Calculated properties

TiNbRu4Al2 [R-3m]
functional: PBEsol
average volume per atom: 14.0 A^3/atom

Ga4PN3 [P-43m]
functional: LDA
average volume per atom: 13.1 A^3/atom

CuCdHfSnO6 [R3]
functional: PBEsol
average volume per atom: 12.0 A^3/atom

CuAl3 [C2/m]
functional: PET-OMAD-S (machine-learned potential)
average volume per atom: 14.7 A^3/atom

ordered Al0.5In0.5N [P-4m2]
functional: optB88-vdW
average volume per atom: 13.3 A^3/atom

Ba2ZrTiO6 [Fm-3m]
functional: LDA
average volume per atom: 13.2 A^3/atom

Rb2AgSbCl6 [Fm-3m]
functional: LDA
average volume per atom: 27.6 A^3/atom

LiNbF3 [R-3c]
functional: PBEsol
average volume per atom: 11.2 A^3/atom

Sn2Si3C4Ge [R3m]
functional: PBEsol
average volume per atom: 14.4 A^3/atom

ZnIn2Te2Se2 [Fmm2]
functional: PBEsol
average volume per atom: 29.9 A^3/atom

C54 titanium digermanide
functional: rev-vdW-DF2
average volume per atom: 16.5 A^3/atom
measured: volume 15.97 Å³/atom (diffraction)

Zr2CSn MAX phase [P6_3/mmc]
functional: PBE
average volume per atom: 18.2 A^3/atom

ordered AlSe0.5S0.5 [R3m]
functional: LDA
average volume per atom: 22.3 A^3/atom

baddeleyite-type TaNO
functional: PBE
average volume per atom: 10.9 A^3/atom
measured: volume 10.66 Å³/atom (diffraction)

MgIn2TiN4 [P-6m2]
functional: PBEsol
average volume per atom: 13.1 A^3/atom

NaInTe2 [I4/mcm]
functional: PBEsol
average volume per atom: 30.1 A^3/atom
measured: volume 31.53 Å³/atom (diffraction)

ordered PbSe0.75S0.25 [Pm-3m]
functional: PBEsol
average volume per atom: 27.8 A^3/atom

LuNi2B2C (lutetium nickel borocarbide) [I4/mmm]
functional: PBEsol
average volume per atom: 10.3 A^3/atom

FeSi-type ruthenium monosilicide
functional: PBEsol
average volume per atom: 12.9 A^3/atom

NbV [Cmmm]
functional: SevenNet-l3i5 (machine-learned potential)
remark: doubtful: it relaxed to a cell whose proportions differ from the given one's by over 8%
average volume per atom: 16.1 A^3/atom

In2O3 (indium oxide) [P2_1/m]
functional: SevenNet-0 (machine-learned potential)
average volume per atom: 12.6 A^3/atom
measured: In2O3 (R-3c): volume 12.61 Å³/atom (diffraction)

InTe [P63/mmc]
functional: PET-OMat-S+D3(BJ) (machine-learned potential)
average volume per atom: 35.4 A^3/atom
measured: InTe (Fm-3m): volume 29.22 Å³/atom (diffraction)

rock-salt TiC [Fm-3m]
functional: GFN1-xTB (tight binding)
average volume per atom: 9.8 A^3/atom
measured: volume 10.13 Å³/atom (diffraction)

Fe6CoNiB8 [Pm]
functional: MACE-MPA-0 (machine-learned potential)
average volume per atom: 7.8 A^3/atom